{"compound": "cubic manganese cobalt germanide (Mn2CoGe)", "space_group": "No. 216", "system": "+4.5% shear strain between [110] and [001]", "method": "PBEsol", "remark": "doubtful", "lowest optical-branch frequency at the BZ center (negative for an imaginary mode) [cm^-1]": 204.8}
{"compound": "orthorhombic KRb3Cl4F4", "space_group": "No. 38", "method": "HSE06", "ΔHf [eV/atom]": -1.9}
{"compound": "In5AsP2SO2", "space_group": "Pmm2", "method": "r²SCAN+rVV10", "calculated band gap Eg [eV]": 0.0}
{"compound": "InAlN2", "space_group": "Pmn21", "system": "-0.8% uniaxial strain along [010]", "method": "HSE06", "calculated band gap Eg [eV]": 2.3, "observed": "Al0.5In0.5N (alloy, wurtzite, P63mc): optical gap = 2.56 eV (film, sputtered on sapphire, degenerate n-type 10^20-10^21 cm-3, Burstein-Moss shifted)"}
{"compound": "cubic AcSCl", "space_group": "No. 216", "system": "+1% biaxial strain in the (111) plane", "method": "r2SCAN", "static dielectric constant": 12}
{"compound": "tetragonal BaFe2Si2N", "space_group": "No. 139", "method": "HSE06", "remark": "doubtful", "lowest optical-branch frequency at the BZ center (negative for an imaginary mode) [cm^-1]": 123.8}
{"compound": "cubic BaFeO3", "space_group": "No. 221", "system": "at 6 GPa", "method": "HSE06", "net spin moment [Bohr magnetons per atom]": 0.8, "observed": "BaFeO3 (cubic perovskite, Pm-3m) at ambient pressure: saturation moment per atom = 0.7 μB (powder, in a saturating field, magnetisation)"}
{"compound": "orthorhombic Sr-Au compound Sr2Au", "space_group": "No. 58", "method": "MACE-MPA-0 (machine-learned potential)", "remark": "without LO-TO splitting", "highest Γ-point phonon frequency [cm^-1]": 118}
{"compound": "tetragonal barium hafnium nitride (BaHfN2)", "space_group": "No. 122", "method": "mBEEF", "ΔHf [eV/atom]": -1.5}
{"compound": "triclinic Zr3CuAu2Ga3Sn3", "space_group": "No. 2", "method": "PBEsol", "density ρ [g/cm3]": 9.763, "mean nearest-neighbor separation [Å]": 2.850, "a [Å]": 5.788, "lattice constant b [Å]": 5.961, "c [Å]": 7.256, "mean interatomic distance between gold and its 12 nearest neighbouring atoms [Å]": 2.977}
{"compound": "monoclinic Rb2PdAsP", "space_group": "No. 11", "system": "+2.4% biaxial strain in the (001) plane", "method": "PBEsol", "lowest optical-branch frequency at the BZ center (negative for an imaginary mode) [cm^-1]": 36.19}
{"compound": "Mg3AlGaS6", "space_group": "R3m", "method": "MACE-MPA-0 (machine-learned potential)", "ΔHf [eV/atom]": -1.1}
{"compound": "tetragonal Mg2SSe", "space_group": "No. 122", "method": "PET-OMAD-S+D3(BJ) (machine-learned potential)", "cell volume per atom [Å³ per atom]": 24}
{"compound": "trigonal Sn3S2Se4", "space_group": "No. 156", "system": "-0.5% uniaxial strain along [0001]", "method": "rVV10", "cell volume per atom [Å³ per atom]": 26}
{"compound": "trigonal RbKCsRhH6", "space_group": "No. 156", "method": "PET-OMAD-S (machine-learned potential)", "arithmetic mean of the Voigt and Reuss shear moduli [GPa]": 8.00, "VRH Young's modulus [GPa]": 19.35, "elastic constant C11 [GPa]": 22.48, "elastic constant C12 [GPa]": 8.64, "elastic constant C13 [GPa]": 2.08, "elastic constant C33 [GPa]": 29.27}
{"compound": "wurtzite-derived Mg2PN3", "system": "+1% uniaxial strain along [001]", "method": "r2SCAN", "a [Å]": 9.703, "lattice constant b [Å]": 5.635, "c [Å]": 4.755, "density ρ [g/cm3]": 3.107, "mean nearest-neighbor separation [Å]": 1.779, "shortest P nearest-neighbour distance [Å]": 1.617, "observed": "Mg2PN3 (Cmc21): a = 9.759, b = 5.635, c = 4.743 Å (diffraction, on the paper's own axes)"}